## Co8 Ta3 Ti1 (space group P3m1, trigonal), -1.5% axial strain in the [0001] direction
DFT (LDA) results
lattice parameter a: 4.662 Å
unit-cell edge length c: 7.458 Å
density ρ: 12.56 g cm⁻³
mean NN distance: 2.429 Å
shortest Co nearest-neighbour distance: 2.300 Å
maximum first-shell bond length around cobalt: 2.359 Å

## Mg1 Te2 Zn1 (space group P3m1, trigonal), +2.4% equibiaxial strain in (0001), other strain components zero
DFT-PBEsol results
mean NN distance: 2.714 Å
shortest Mg nearest-neighbour distance: 2.781 Å
maximum first-shell bond length around magnesium: 2.827 Å

## half-Heusler MgNiBi
DFT-PBE results
cell volume per atom: 20.6 Å³/atom

## Al6 Cu1 Ir1 Mo1 (space group I4mm, tetragonal)
PET-OMat-S (machine-learned potential) results
G_Hill: 29.85 GPa
VRH Young's modulus: 81.84 GPa
second-order elastic constant C11: 123.3 GPa
second-order elastic constant C12: 102.0 GPa
second-order elastic constant C13: 88.78 GPa
second-order elastic constant C33: 146.4 GPa

## Hf5 N6 Nb1 (space group P-3m1, trigonal), (0001)-plane biaxial strain: -1%
DFT-r2SCAN results
DOS near E_F (about ±0.4 eV): 0.301 states/eV per atom
strain-induced change in total energy: 3.873 meV/atom
direction-averaged in-plane stress σ_ip (positive for tension): -5.115 GPa

## zirconium orthosilicate (space group Imm2, orthorhombic), applied [100]–[001] shear of +1.2%
DFT-PBE results
mean NN distance: 1.713 Å
shortest Si nearest-neighbour distance: 1.628 Å
maximum first-shell bond length around silicon: 1.636 Å

## C1 Hf4 N1 (space group I-4m2, tetragonal), (001)-plane biaxial strain: -1.5%
DFT-PBEsol results
strain perpendicular to the (001) plane: 0.991 %

## C1 Hf1 Si1 Ta1 (space group R3m, rhombohedral)
SevenNet-l3i5 (machine-learned potential) results
remark: without LO-TO splitting
highest Γ-point phonon frequency: 549 1/cm

## magnesium orthogermanate (space group Fd-3m, cubic)
AM05 results
cell volume per atom: 10.2 Å³/atom
observed: volume 10.01 Å³/atom (diffraction)

## ZnO (space group P42/mnm)
revPBE results
theoretical band gap: 1.10 eV
observed: ZnO (wurtzite, P63mc): band gap 3.37 eV (bulk)

## simple cubic elemental antimony
DFT-PBEsol results
theoretical band gap: 0.00 eV
observed: Sb (amorphous): band gap 0.1 eV

## Ge3 La1 Rh1 (space group I4mm, tetragonal)
DFT-PBEsol results
DOS near E_F (about ±0.2 eV): 0.329 states/eV per atom
ħω_p (directional average): 3.909 eV
intraband plasma frequency ω_p (E ∥ ab): 3.900 eV
ħω_p,c: 3.927 eV
⟨ρλ⟩ (orientational average): 19.74 10⁻¹⁶ Ω m²
basal-plane resistivity scaling figure of merit (ρ_0λ): 20.24 10⁻¹⁶ Ω m²

## As2 B3 Ga1 N2 (space group Pmm2, orthorhombic)
HSEsol results
theoretical band gap: 0.72 eV

## ZrSiC2 (space group P63mc)
r2SCAN+D3(BJ) results
E_form: -0.11 eV/atom

## Ge1 In1 Sb1 Te4, 2D sheet
DFT-PBE results
remark: doubtful
EA: 4.85 eV

## magnesium silicon arsenide (space group Pna2_1, orthorhombic)
DFT-PBE results
hole effective mass m_h* harmonically averaged over directions: 0.279 m_0

## Al6 Ga1 Sb7 (space group I-4m2, tetragonal), +1% equibiaxial strain in (001), other strain components zero
DFT-PBEsol results
mean NN distance: 2.685 Å
shortest Sb nearest-neighbour distance: 2.676 Å
maximum first-shell bond length around antimony: 2.688 Å

## Ca2 Cu1 (space group Pnma, orthorhombic), +3.6% strain along the [100] axis, no transverse cell relaxation
DFT-PBEsol results
mean NN distance: 2.801 Å
shortest Ca nearest-neighbour distance: 2.950 Å
maximum first-shell bond length around calcium: 3.472 Å

## Mo1 Se1 Te3 V1, 2D sheet
DFT (LDA) results
magnetic moment: 0.00 Bohr magnetons per atom

## face-centered cubic gold, external pressure of 4 GPa
DFT-PBE results
DOS near E_F (about ±0.2 eV): 0.269 states/eV per atom
mean Fermi velocity ⟨v_F⟩: 14.01 10⁵ m/s

## Ge1 O4 Sn1 (space group Cmmm, orthorhombic)
PET-MAD-S 1.6 (machine-learned potential) results
cell volume per atom: 10.7 Å³/atom

## Nb2CN (space group Imma)
LDA (VWN) results
remark: doubtful: it includes the strain energy of another functional's geometry
energy relative to the P4/mmm ordering: -11.10 meV/atom

## NbMoCr2N2 (space group P4mm)
RPBE results
remark: doubtful: the average over energy may be far from the value at the Fermi level itself, and can even change the other way
DOS near E_F (about ±0.2 eV): 0.424 states/eV per atom

## WMoN2 (space group Pmma)
DFT-PBE results
remark: doubtful: the cells may differ in a second way, such as a distortion that only some of them made, so their differences needn't come from the stated change
DOS near E_F (about ±0.4 eV): 0.440 states/eV per atom

## Cu2Ti3TeP6O24 (space group R3), +3% biaxial strain in the (0001) plane
DFT-PBEsol results
strain-induced change in total energy: 13.88 meV/atom
direction-averaged in-plane stress σ_ip (positive for tension): 5.837 GPa

## Ni2GeSi (space group P21/m), at 4 GPa
DFT-PBE results
theoretical band gap: 0.00 eV

## As5 In8 P3 (space group Amm2, orthorhombic)
PET-OMat-S (machine-learned potential) results
B_0: 52 GPa

## Al3 Ga1 Mg2 O8 (space group C2/m, monoclinic)
MACE-MPA-0 (machine-learned potential) results
E_form: -2.87 eV/atom

## Hg1 Mg5 O6 (space group P2/m, monoclinic)
MS2 results
remark: doubtful: it includes the strain energy of another functional's geometry
E_form: -2.36 eV/atom

## V1 W1 (space group Cmmm, orthorhombic), (001)-plane biaxial strain: -2%
revPBE results
density of states at the Fermi energy: 0.928 states/eV per atom
mean Fermi velocity ⟨v_F⟩: 4.890 10⁵ m/s
strain-induced change in total energy: 13.49 meV/atom
direction-averaged in-plane stress σ_ip (positive for tension): -7.618 GPa

## CuAu-type InGaP2, (001)-plane biaxial strain: -1.5%
DFT-PBE results
strain-induced change in total energy: 3.738 meV/atom
direction-averaged in-plane stress σ_ip (positive for tension): -1.660 GPa

## SnGeSSe, sheet, +1% uniaxial strain along a shortest lattice vector
GLLB-SC results
hole effective mass m_h* harmonically averaged over directions: 0.175 m_0